DFT results

crystal  symmetry  case  theory  remark  result  measured
orthorhombic WSiGe(010) slab  Cmmm  15.9 Å film  DFT (LDA)  -  calculated energy band gap 0.00 eV  -
Sc2CO  R-3m  -  DFT (PBEsol)  -  formation energy from the elements -2.00 eV atom⁻¹  -
trigonal VSe2  P-3m1  atomically thin sheet, 2 layers  DFT (LDA)  -  work function Φ 5.35 eV  VSe2 (P-3m1): work function = 5 eV (film, 1 layer, 300 K, synchrotron photoemission)
trigonal YScAlN3(11-20) slab  P3m1  6.4 Å film  DFT (PBE)  -  average nearest-neighbor distance ⟨dNN⟩ 2.008 Å; distance between the top and bottom atomic planes of the slab 5.319 Å; shortest interatomic distance d_min 1.850 Å  -
monoclinic MgZnBr4  C2/m  -  PET-OMAD-S+D3(BJ) (machine-learned potential)  -  V/N 24.1 A^3/atom  -
monoclinic Zr2SnPtS8  C2/m  atomically thin sheet, 1 layer  SCAN  -  calculated Eg (direct) 1.318 eV  -
SiO2  P6322  -  r2SCANh  -  calculated energy band gap 6.89 eV  SiO2 (phase not stated): band gap = 9.0 eV (300 K)
wurtzite InN  P63mc  (11-20) surface, 3.6 Å film  DFT (PBE)  -  average nearest-neighbor distance ⟨dNN⟩ 2.074 Å; distance between the top and bottom atomic planes of the slab 1.843 Å; shortest interatomic distance d_min 2.074 Å  -
Hf3CN2  P6322  (10-10) surface, 14.2 Å film  DFT (PBEsol)  -  density of states within about 0.2 eV of the Fermi energy 0.425 states/eV per atom  -
tetragonal Cu2ZnSnS4  I-4  Zn-site Sb (Sb_Zn), under -1.6% of biaxial strain in the (001) plane, 1 in 4  DFT (PBEsol)  -  calculated energy gap between occupied and unoccupied states 0.000 eV  -
rhombohedral GeBiTe2(11-20) slab  R-3m  4.1 Å film  BLYP  doubtful: it includes the strain energy of another functional's geometry  E_surf -0.03 J m⁻²  -
orthorhombic PtPdAuIn  Pmm2  -  PET-MAD-S 1.6 (machine-learned potential)  without LO-TO splitting  highest Γ-point phonon frequency 166 cm⁻¹  -